Computed values

Calculations on hexagonal WS2 [P63/mmc, No. 194] with PBE+D3(BJ) yield a mean atomic volume of 17.4 Å3/atom. In the lab, it shows a volume of 17.68 Å³/atom (diffraction).
With PBEsol, we obtain for Pb3Si3WO12 [R3] a mean atomic volume of 16.4 Å3/atom.
With PBE+D3(BJ), we obtain for trigonal WZrSSe3 [P3m1, No. 156] (remark: doubtful) a near-Fermi-level density of states (DOS, window half-width ≈ 0.2 eV) of 0.236 states/eV per atom.
Calculations on LaLuO3 [Pnma] with MACE-MPA-0 (machine-learned potential) yield a mean atomic volume of 14.6 Å3/atom.